Calculated properties

r2SCAN+D4 run on PtOF2 (C2/m) (remark: the magnetic order is undecided) finished: maximum local moment m_max = 0.25 μB, saturation magnetization = 0.00 T, absolute spin polarisation at the Fermi level = 0.0 %, energy gain of the FM state over the most stable alternative spin configuration = -2 meV per magnetic atom
r2SCAN run on MnKSb (P4/nmm) finished: maximum local moment m_max = 4.27 μB, saturation magnetization = 0.00 T, energy gain of the FM state over the most stable alternative spin configuration = -272 meV per magnetic atom; vs experiment: ordered moment 4.1 μB (powder, for Mn, 11 K, neutron diffraction)
r2SCAN+U run on MnCoCuF6 (C2) finished: maximum local moment m_max = 4.17 μB, saturation magnetization = 0.77 T, energy gain of the FM state over the most stable alternative spin configuration = -48 meV per magnetic atom
r2SCAN run on MoTiLaSrO6 (I-4) finished: maximum local moment m_max = 1.37 μB, saturation magnetization = 0.00 T, energy gain of the FM state over the most stable alternative spin configuration = -111.2 meV per magnetic atom
PBE run on EuRh2In (Cmcm) finished: maximum local moment m_max = 6.58 μB, saturation magnetization = 0.93 T, absolute spin polarisation at the Fermi level = 51 %, energy gain of the FM state over the most stable alternative spin configuration = 7 meV per magnetic atom
r2SCAN run on RbCaFe4P4 (P4/mmm) finished: maximum local moment m_max = 2.20 μB, saturation magnetization = 0.00 T, absolute spin polarisation at the Fermi level = 0.0 %, energy gain of the FM state over the most stable alternative spin configuration = -104 meV per magnetic atom
r2SCAN+rVV10 run on BaGdTe2I (Pnma) finished: maximum local moment m_max = 7.02 μB, saturation magnetization = 0.00 T, energy gain of the FM state over the most stable alternative spin configuration = -2 meV per magnetic atom
r2SCAN+U run on SrNi2(PO4)2·2H2O (C2/m) finished: maximum local moment m_max = 1.72 μB, saturation magnetization = 0.00 T, energy gain of the FM state over the most stable alternative spin configuration = -1 meV per magnetic atom
r2SCAN+U run on VMgICl3 (P3m1) finished: maximum local moment m_max = 2.52 μB, saturation magnetization = 0.00 T, energy gain of the FM state over the most stable alternative spin configuration = -26 meV per magnetic atom
r2SCAN+rVV10 run on YMn4Cu2Ge2 (I4/mmm) finished: maximum local moment m_max = 3.71 μB, saturation magnetization = 0.00 T, absolute spin polarisation at the Fermi level = 0.0 %, energy gain of the FM state over the most stable alternative spin configuration = -73.2 meV per magnetic atom
r2SCAN run on CoCuLa2O6 (R-3) finished: maximum local moment m_max = 0.82 μB, saturation magnetization = 0.20 T, energy gain of the FM state over the most stable alternative spin configuration = 44 meV per magnetic atom
r2SCAN+U run on Cr7LiO8 (Immm) (remark: the magnetic order is undecided) finished: maximum local moment m_max = 2.93 μB, saturation magnetization = 0.19 T, absolute spin polarisation at the Fermi level = 41 %, energy gain of the FM state over the most stable alternative spin configuration = -145 meV per magnetic atom
r2SCAN run on niobium carbide (NbC) (P-6m2) finished: maximum local moment m_max = 0.28 μB, saturation magnetization = 0.29 T, absolute spin polarisation at the Fermi level = 14 %, energy gain of the FM state over the most stable alternative spin configuration = 14 meV per magnetic atom
r2SCAN+U run on CrMnF4 (I41md) finished: maximum local moment m_max = 4.26 μB, saturation magnetization = 0.58 T, energy gain of the FM state over the most stable alternative spin configuration = -4 meV per magnetic atom
PBE run on Ga2Eu (P6/mmm) finished: maximum local moment m_max = 6.76 μB, saturation magnetization = 1.13 T, absolute spin polarisation at the Fermi level = 51 %, energy gain of the FM state over the most stable alternative spin configuration = 2 meV per magnetic atom
PBEsol run on D019 Co3Pt (P63/mmc) finished: maximum local moment m_max = 1.78 μB, saturation magnetization = 1.38 T, absolute spin polarisation at the Fermi level = 54 %, energy gain of the FM state over the most stable alternative spin configuration = 80 meV per magnetic atom; vs experiment: saturation magnetisation 1.382 T (hexagonal)